BEEF-vdW run on Mo₂SiGe₃ (space group Cm, No. 8) finished: V/N = 15 Å3/atom
r2SCAN run on zirconium germanate (ZrGeO₄) (space group Cmmm, No. 65), (001)-plane biaxial strain: +3% finished: V/N = 12 Å3/atom [expt.: unstrained ZrGeO4 (I41/a): volume 10.41 Å³/atom (diffraction)]
HSE06 run on LuTaS₄ (space group C2/c, No. 15), +0.5% uniaxial deformation along [001] finished: V/N = 21 Å3/atom
PBEsol run on InGa₂P₂Sb (space group Imm2, No. 44), -1.5% uniaxial deformation along [010] finished: V/N = 24 Å3/atom
HSE06 run on In₅Sn (space group Cmmm, No. 65) finished: V/N = 27 Å3/atom
HSE06+D3 run on TaSe₂H (space group R3m, No. 160) finished: V/N = 17 Å3/atom
HSE06 run on ZrNiCuAl (space group F4̄3m, No. 216) finished: V/N = 15 Å3/atom
HSE06 run on LiNi₇ (space group Fm3̄m, No. 225) finished: V/N = 11 Å3/atom